Simulation summary

* CsV3NbO9 (space group Pmn2_1, #31): PBE+U volume 14 Å³/atom
* LaIn2N3 (space group P-3m1, #164): r2SCAN volume 14 Å³/atom
* Na2LiCo3O6 (space group C2/m, #12), -3% biaxial strain parallel to (001): PBE volume 9 Å³/atom
* wurtzite indium monoantimonide: PET-OMAD-S+D3(BJ) (machine-learned potential) volume 33 Å³/atom [measured: InSb (F-43m): volume = 34.12 Å³/atom (diffraction)]
* ScAl2N3 (space group P3m1): CHGNet 0.3.0+D3(BJ) (machine-learned potential) volume 12 Å³/atom
* TlSe-type In0.5Ga0.5Se: LDA volume 24 Å³/atom
* metallic silver (space group P6/mmm, #191): PBEsol volume 17 Å³/atom [measured: Ag (Fm-3m): volume = 17.06 Å³/atom (diffraction)]
* NaSn2As2 (space group R-3m): PET-OMAD-S (machine-learned potential) volume 25 Å³/atom [measured: volume = 25.55 Å³/atom (diffraction)]
* NaAuTe (space group P6_3/mmc, #194), ε_[0001] = -0.5%, uniaxial: PBE volume 28 Å³/atom [measured: unstrained NaAuTe (P63/mmc): volume = 25.54 Å³/atom (diffraction)]
* ordered Li2TiSi0.5Ge0.5O5 (space group P-4m2, #115), +2.4% biaxial strain parallel to (001): PET-MAD-S 1.6 (machine-learned potential) volume 11 Å³/atom
* NiAs-type PtPb, -0.5% biaxial strain parallel to (10-10): PBEsol volume 22 Å³/atom [measured: unstrained PtPb (P63/mmc): volume = 21.49 Å³/atom (diffraction)]
* GaAl2PAs2 (space group P3m1), +2.25% biaxial strain in the (0001) plane: PBE volume 23 Å³/atom
* PtNi3GeSi3 (space group Pm, #6): PET-OMat-S (machine-learned potential) volume 13 Å³/atom
* ordered Mg0.5Zn0.5In2O4 (space group F-43m, #216): PBEsol volume 13 Å³/atom
* K4Cd2CS2 (space group P4/mmm), at 2 GPa: r2SCAN volume 25 Å³/atom
* cubic tripotassium bismuthide: r2SCAN volume 40 Å³/atom [measured: K3Bi (P63/mmc): volume = 45.17 Å³/atom (diffraction)]
* lead zirconium oxide (space group P4mm, #99), +1.2% biaxial strain parallel to (100): r2SCAN volume 15 Å³/atom [measured: unstrained PbZrO3 (Pbam): volume = 14.27 Å³/atom (100 K, diffraction)]
* ordered Si0.25Ge0.75O2 (space group C2, #5), ε_[100] = +3%, uniaxial: PBEsol volume 15 Å³/atom
* ZrWMo2N4 (space group P2/m), -2% biaxial strain in the (010) plane: PET-MAD-S 1.6 (machine-learned potential) volume 10 Å³/atom
* ordered In0.5Al0.5N (space group Pmn2_1, #31): PBEsol volume 13 Å³/atom
* NbN (space group Fm-3m): PBEsol volume 10 Å³/atom [measured: volume = 10.57 Å³/atom (diffraction)]
* Ge2Y2O5 (space group P-3m1, #164): LDA volume 14 Å³/atom
* VNb2TaO8 (space group Cmm2, #35): SevenNet-0 (machine-learned potential) volume 12 Å³/atom
* Mn3Ru3In2C2 (space group Pmmm, #47): PBEsol (remark: not the ground state) volume 13 Å³/atom
* ordered Si0.125Ge0.875 (space group Cm, #8), at 4 GPa: PET-OMAD-S (machine-learned potential) volume 21 Å³/atom
* LiInTe2 (space group R3m): optB88-vdW volume 33 Å³/atom
* bismuth antimonide (space group P2_1/m, #11), ε_[001] = -3%, uniaxial: MACE-MPA-0 (machine-learned potential) volume 34 Å³/atom
* InAlNSb (space group Pm, #6): PBE+D3(BJ) volume 20 Å³/atom
* Ag2Cu3NiSn2 (space group Amm2, #38), -1% biaxial strain parallel to (001): PBEsol volume 15 Å³/atom
* ordered GaP0.5As0.5 (space group Cm, #8), -3% biaxial strain parallel to (100): LDA volume 20 Å³/atom
* HgZn3S4 (space group Pm), +1% biaxial strain in the (010) plane: r2SCAN volume 21 Å³/atom
* ZrCr2MoN4 (space group P3m1), P3m1 order with 6% unlike pairs: LDA volume 9 Å³/atom